DFT results

With HSE06@PBE, we obtain for a freestanding sheet of ordered GeS₀.₅Se₀.₅ (#11) (2L) a calculated band gap of 1.69 eV. In experiments on bulk GeS0.5Se0.5 (alloy, Pnma), the band gap is 1.38 eV (polarised absorption and photoreflectance).
With HSE06@PBE, we obtain for the (10-10) surface of wurtzite ZnS (P63mc) (6.6 Å film) a calculated band gap of 3.58 eV. When bulk ZnS (2H, P63mc) is measured, the band gap is 3.91 eV (2 K, gap at Gamma).
With DFT-PBE, we obtain for K2Pb7 (P-3m1) a calculated band gap of 0.00 eV.
Calculations on Bi2Sb2Se3Te3 (Pm) with PBE+D4 yield a calculated band gap of 0.00 eV.
With HSE06@PBE, we obtain for Sb₂S₃ (#12) a calculated band gap of 1.40 eV. In experiments on Sb2S3 (orthorhombic, Pnma), the band gap is 1.72 eV (298 K, direct).
With DFT-r2SCAN, we obtain for AlBN₂ (#31) a calculated band gap of 4.78 eV.
Calculations on TiPdSi₂(010) (#11) (7.1 Å thin film) with DFT-PBEsol yield a calculated band gap of 0.00 eV.
Calculations on beta-TaNO(001) (#14) (10.3 Å thin film) with HSE06@PBE yield a calculated band gap of 3.14 eV. As measured, bulk TaNO (P21/c) has a band gap of 2.5 eV (approximate value).
With DFT-PBE, we obtain for ordered Ga₀.₄Al₀.₆As₀.₆Sb₀.₄ (#8) a calculated band gap of 0.31 eV.
With LDA+SOC, we obtain for 1T-HfSe₂ (remark: doubtful: the gap is so narrow that the bands may be crossed or inverted) a calculated band gap of 0.13 eV. Experimentally, it has a band gap of 1.31 eV (20 K, transmittance and thermoreflectance).
With DFT-HSE06, we obtain for the (001) surface of MgO (Fm-3m) (8.5 Å film) a calculated band gap of 4.90 eV. Measurements on bulk MgO (rock-salt, Fm-3m) find a band gap of 8.0 eV (approximate value).
Calculations on Ge₃C (#156) with BLYP yield a calculated band gap of 0.00 eV.